Task: estimate the WC result for RuFeZn4 (Pmmm, #47).
Answer: net magnetic moment μ 0.3 μB/atom

Q: What does PBEsol give for Mg2AlTaO6 (R3) (on the lattice of Mg2ScTaO6)?
A: The incompressibility is 124 GPa.

Q: What does TASK give for SnSeS (P3m1, #156)?
A: The computed minimum direct energy gap is 1.676 eV.

When C4H4O2 (P21) is measured, a = 7.887, b = 7.121, c = 3.937 Å (single crystal, single-crystal X-ray diffraction, on the paper's own axes).
Q: What does HSE06+D3 give for C4H4O2 (P21, #4)?
A: The unit-cell edge length a is 3.855 Å, the b-axis lattice constant is 7.062 Å, the unit-cell edge length c is 7.630 Å, the density ρ is 1.371 g/cc, the average nearest-neighbor distance ⟨dNN⟩ is 1.124 Å and the angle between the a and c axes of the conventional cell is 101.3 deg.